HSE06 hybrid DFT gives rutile SnO₂ (-3% biaxial strain parallel to (110), zero out-of-plane strain) a calculated band gap of 3.6 eV. Measurements on unstrained SnO2 (P42/mnm) find a band gap of 3.5 eV (approximate). optB88-vdW gives Ge₃C₅ [#1] (remark: doubtful: the gap is so narrow that the bands may be crossed or inverted) a calculated band gap of 0.1 eV. HSE06 hybrid DFT predicts that YAgOSe [#129] has a calculated band gap of 2.0 eV. r2SCAN+rVV10 predicts that Ta₄Pd [#69] has a calculated band gap of 0.0 eV. r2SCAN meta-GGA predicts that ordered Hg₀.₈Zn₀.₂S [#119] (uniaxial strain ε = -0.5% along [100]) has a calculated band gap of 0.2 eV. BEEF-vdW gives ordered Ga₂SeTe₀.₅S₁.₅ [#1] a calculated band gap of 0.6 eV. HSE06 hybrid DFT gives chalcopyrite GaSb₀.₅As₀.₅ a calculated band gap of 0.9 eV. In experiments on GaSb0.5As0.5 (alloy, F-43m), the band gap is 0.81 eV. GGA-PBEsol gives Ba₃Au₂Cu₂As₄ [#164] a calculated band gap of 0.0 eV. HISS+SOC predicts that SrSnP₂O₈ [#147] has a calculated band gap of 7.2 eV. When SrSnP2O8 (phase not stated) is measured, the optical gap is 3.76 eV (UV absorption edge, UV-Vis absorption). WC gives BaMgTe₂ [#166] a calculated band gap of 1.4 eV. HSE06 hybrid DFT gives SrZrP₂O₈ [#12] (keeping the BaZrP₂O₈ lattice) a calculated band gap of 5.8 eV. GLLB-SC gives KBiO₂ [#15] a calculated band gap of 3.6 eV. TM predicts that NbPt₂ [#71] has a calculated band gap of 0.0 eV. HSE06 hybrid DFT gives post-perovskite MgGeO3 [Cmcm] (-2% biaxial strain in the (010) plane) a calculated band gap of 5.1 eV. Experimentally, unstrained MgGeO3 (Pbca) has an optical gap of 5.68 eV (polycrystal, 295 K, diffuse reflectance). GGA-PBEsol gives Hf₂SnC MAX phase [#194] a calculated band gap of 0.0 eV. r2SCAN+D4 gives Sr3La4O9 [R32] (on the lattice of Ba3La4O9) a calculated band gap of 3.4 eV.